{"compound": "ThCoSi3", "space_group": "I4mm, tetragonal", "method": "r2SCAN meta-GGA", "bare Drude plasma energy [eV]": 3.74, "lowest of the three principal unscreened plasma energies [eV]": 2.57, "lowest-energy plasmon [eV]": 17.11, "total solar absorptance of an opaque surface [%]": 44, "visible light transmittance of a 10 nm film [%]": 17, "hyperbolic bandwidth [eV]": 0.00}
{"compound": "Y3ScCu4", "space_group": "P4/mmm, tetragonal", "method": "r2SCAN meta-GGA", "average Bader volume of Y [Å³]": 16.7, "average Bader volume of Sc [Å³]": 11.9, "average Bader volume of Cu [Å³]": 24.1}
{"compound": "Li2Sm2Ge3", "space_group": "Cmcm", "method": "r2SCAN meta-GGA", "mean atomic volume [Å³ per atom]": 19.9, "measured": "volume 19.75 Å³/atom (200 K, diffraction)"}
{"compound": "AlSi2Te6", "space_group": "C2/c, monoclinic", "method": "r²SCAN+rVV10", "average net Bader charge per Al atom [e]": 1.85, "average net Bader charge per Si atom [e]": 0.90, "average net Bader charge per Te atom [e]": -0.61}
{"compound": "C16H6N4O4", "space_group": "P21, monoclinic", "method": "r²SCAN+rVV10", "energy offset between the first and second valence bands [eV]": 0.00}
{"compound": "SbICl6", "space_group": "P-1, triclinic", "method": "r²SCAN+rVV10", "normalized first moment of the occupied Cl 3p projected density of states about the VBM [eV]": -2.25}
{"compound": "MnFe6Al5", "space_group": "Cmmm, orthorhombic", "method": "r2SCAN meta-GGA", "heat of formation [eV atom⁻¹]": -0.14}
{"compound": "V2Mo3Al", "space_group": "C2/m", "method": "r2SCAN meta-GGA", "EFG tensor eigenvalue Vzz for Al [×10²¹ V/m²]": 0.76, "EFG asymmetry (Al)": 0.29, "magnitude of e²qQ/h at the Al site [MHz]": 2.70, "maximum aluminum nuclear quadrupole resonance (NQR) frequency [MHz]": 0.796}
{"compound": "GdBe2B4O8(BO3)", "space_group": "Pna21, orthorhombic", "method": "r2SCAN meta-GGA", "average net Bader charge per Gd atom [e]": 2.29, "average net Bader charge per Be atom [e]": 1.76, "average net Bader charge per B atom [e]": 2.43, "average net Bader charge per O atom [e]": -1.63}
{"compound": "CrMn2SbN", "space_group": "P4/mmm, tetragonal", "method": "r2SCAN meta-GGA", "real dielectric function ε1(633 nm)": 8.0, "imaginary relative permittivity (2nk) at 633 nm": 23}
{"compound": "KNbO2F2", "space_group": "P21/m, monoclinic", "method": "r2SCAN meta-GGA", "heat of formation [eV atom⁻¹]": -3.13}
{"compound": "Ta3V2Ge3", "space_group": "P63/mcm, hexagonal", "method": "r2SCAN meta-GGA", "resistivity–mean free path product along the worst axis [×10⁻¹⁶ Ω m²]": 30.9}
{"compound": "Eu2W3O12", "space_group": "C2/c, monoclinic", "method": "r2SCAN meta-GGA", "heat of formation [eV atom⁻¹]": -2.65}
{"compound": "SrCaMnRuO6", "space_group": "P21, monoclinic", "method": "r²SCAN+U", "average net Bader charge per Sr atom [e]": 1.62, "average net Bader charge per Ca atom [e]": 1.62, "average net Bader charge per Mn atom [e]": 1.87, "average net Bader charge per Ru atom [e]": 2.05, "average net Bader charge per O atom [e]": -1.19}
{"compound": "Rb2AgEuCl6", "space_group": "Fm-3m, cubic", "method": "HSE06 hybrid DFT", "calculated minimum direct energy gap [eV]": 1.11}
{"compound": "Ba3Mg7Au4", "space_group": "C2/m, monoclinic", "method": "r2SCAN meta-GGA", "density of states at the Fermi level [per eV per atom]": 0.61}
{"compound": "PuCoSn", "space_group": "P-62m, hexagonal", "method": "r2SCAN meta-GGA", "density of states at the Fermi level [per eV per atom]": 1.18}
{"compound": "LaAu2ZnSi", "space_group": "I-4m2", "method": "r2SCAN meta-GGA", "plasma energy ħω_p [eV]": 4.77, "√⟨v_F²⟩ [×10⁵ m/s]": 6.77, "ρ0 × λ [×10⁻¹⁶ Ω m²]": 15.4, "minimum plasma frequency [eV]": 3.93, "max. plasma freq. [eV]": 5.14, "figure of merit ρλ along the optimal transport axis [×10⁻¹⁶ Ω m²]": 13.1}
{"compound": "SrCoAs2O7", "space_group": "P21/c", "method": "r²SCAN+U", "magnetic moment [Bohr magnetons per atom]": 0.00}
{"compound": "LiFe(SO4)(OH)", "space_group": "P21/c", "method": "r²SCAN+U", "average Bader volume of Li [Å³]": 3.2, "average Bader volume of Fe [Å³]": 10.0, "average Bader volume of H [Å³]": 1.8, "average Bader volume of S [Å³]": 3.4, "average Bader volume of O [Å³]": 14.7}
{"compound": "TiPd4Au4", "space_group": "I4/mmm, tetragonal", "method": "r2SCAN meta-GGA", "heat of formation [eV atom⁻¹]": -0.35}
{"compound": "Magnéli phase W18O49", "method": "r²SCAN+U", "magnetic moment [Bohr magnetons per atom]": 0.00}
{"compound": "K2Na(O2)4", "space_group": "P-1, triclinic", "method": "r2SCAN meta-GGA", "effective mass of holes at an angle of 14° to [011] [m_e]": 1.5, "m* of holes at 13° from the a-axis [m_e]": 7.0, "effective mass of holes at an angle of 20° to [11−1] [m_e]": 14}
{"compound": "Ni3AuC", "space_group": "Pm-3m, cubic", "method": "r2SCAN meta-GGA", "interband part of Im ε(ω) at a photon energy of 0.5 eV": 72, "interband part of Im ε(ω) at a photon energy of 0.75 eV": 73, "interband part of Im ε(ω) at a photon energy of 1 eV": 45, "interband part of Im ε(ω) at a photon energy of 1.25 eV": 32, "interband part of Im ε(ω) at a photon energy of 1.5 eV": 18, "interband part of Im ε(ω) at a photon energy of 2 eV": 20}
{"compound": "Na2SrOsCl8", "space_group": "P2/m, monoclinic", "method": "r²SCAN+rVV10", "heat of formation [eV atom⁻¹]": -1.66}
{"compound": "AcOAt", "space_group": "P4/nmm, tetragonal", "method": "r²SCAN+rVV10", "formation energy relative to the convex hull [meV atom⁻¹]": 0.0, "mass density [g/cc]": 8.48, "DFT+SOC formation energy [eV atom⁻¹]": -2.899}
{"compound": "Pd2Sn", "space_group": "P63/mmc, hexagonal", "method": "r2SCAN meta-GGA", "plasma energy ħω_p [eV]": 6.39, "√⟨v_F²⟩ [×10⁵ m/s]": 7.86, "ρ0 × λ [×10⁻¹⁶ Ω m²]": 10.0, "minimum plasma frequency [eV]": 5.25, "max. plasma freq. [eV]": 6.89, "figure of merit ρλ along the optimal transport axis [×10⁻¹⁶ Ω m²]": 8.92}
{"compound": "Cr3PdB3", "space_group": "Cmcm", "method": "r2SCAN meta-GGA", "second-order elastic constant C11 [GPa]": 274, "second-order elastic constant C12 [GPa]": 93.9, "second-order elastic constant C13 [GPa]": 150, "second-order elastic constant C22 [GPa]": 266, "second-order elastic constant C23 [GPa]": 102, "second-order elastic constant C33 [GPa]": 305}
{"compound": "NiIrCuAl", "space_group": "F-43m, cubic", "method": "r2SCAN meta-GGA", "Ir–Cu nearest-neighbor distance [Å]": 2.52, "Ni–Al nearest-neighbor distance [Å]": 2.52, "Ni–Cu nearest-neighbor distance [Å]": 2.52}
{"compound": "BaHgZnF6", "space_group": "P312", "method": "r2SCAN meta-GGA", "heat of formation [eV atom⁻¹]": -2.75}
{"compound": "Pd8AlSi2", "space_group": "C2/m, monoclinic", "method": "r2SCAN meta-GGA", "remark": "metallic, and in good metals electrons carry most of the heat", "B/G": 4.31, "longitudinal sound velocity vL [km/s]": 4.79, "shear-wave speed cs [km/s]": 2.02, "Debye-averaged speed of sound [km/s]": 2.28, "ΘD [K]": 279, "theoretical minimum κL [W/(m·K)]": 0.83}
{"compound": "KTl3F6", "space_group": "I4/m", "method": "r2SCAN meta-GGA", "mean atomic volume [Å³ per atom]": 19.1}